crystal  space group  case  experiment  functional  remark  result
B2 HfRh  -  -  volume 16.80 Å³/atom (diffraction)  RPBE  -  atomic volume 17.9 A^3/atom
ZrSe3  P21/m  -  a = 5.415, b = 3.753, c = 9.473 Å (295 K, powder X-ray diffraction, on the paper's own axes)  r²SCAN  -  length of lattice vector a 5.483 angstrom; lattice constant b 3.779 angstrom; unit-cell parameter c 9.744 angstrom; crystallographic angle β 97.67 deg
orthorhombic CsDyCdSe3  Cmcm  -  volume 31.00 Å³/atom (153 K, diffraction)  PBE0  -  atomic volume 32.2 A^3/atom
CdCl2-type cobalt(II) chloride  -  -  volume 21.09 Å³/atom (diffraction)  AM05  it relaxed far from the starting structure  atomic volume 32.1 A^3/atom
tetragonal LuAg2  I4/mmm  -  -  PET-OMat (a learned potential that was trained on PBE), at its own relaxed structure and not DFT's  -  E_form -0.35 eV/atom
RbCaF3  Pm-3m  -  volume 17.56 Å³/atom (diffraction)  HSE06+D3  -  atomic volume 17.3 A^3/atom
zinc-blende copper(I) chloride  -  -  electronic permittivity 3.57 (zincblende)  revPBE+D3  -  optical dielectric constant 5.00
Cu2MnAl Heusler alloy  Fm-3m  -  volume 13.17 Å³/atom (diffraction)  r2SCAN+D4  -  atomic volume 12.7 A^3/atom
monoclinic potassium trimolybdate  C2/c  -  -  HSE06+D3  -  computed band-gap energy 4.96 eV
vacancy-ordered double perovskite rubidium hexabromostannate  Fm-3m  geometry: r2SCAN-rVV10  -  G0W0@HSE06  -  computed min. direct gap 3.73 eV
ε-iron monosilicide  -  -  -  r2SCAN-L  -  spin moment at the Fe site 0.00 Bohr magnetons
γ′-trinickel aluminide  -  -  formation enthalpy -37.6 kcal/mol, or -0.408 eV/atom (Cu3Au type)  BLYP  -  E_form -0.43 eV/atom
BaZnP2O7  P-1  -  volume 13.01 Å³/atom (diffraction)  PBEsol  -  atomic volume 13.0 A^3/atom
hcp Zn  P63/mmc  -  longitudinal speed of sound 4200 m/s, or 4.2 km/s, transverse speed of sound 2.41 km/s (293 K, isotropic solid), Debye temperature 234 K (hexagonal)  r²SCAN  -  longitudinal elastic wave velocity 4.18 km/s; shear wave velocity 2.39 km/s; Debye temperature (Θ_D) 308 K
trigonal lead germanate  P3  -  -  HSE06+D3  -  E_form -1.44 eV/atom
orthorhombic barium magnesium fluoride  Cmc2_1  -  optical gap 9.5 eV (absorption onset from transmission and excitation spectra)  PBE  -  computed band-gap energy 6.85 eV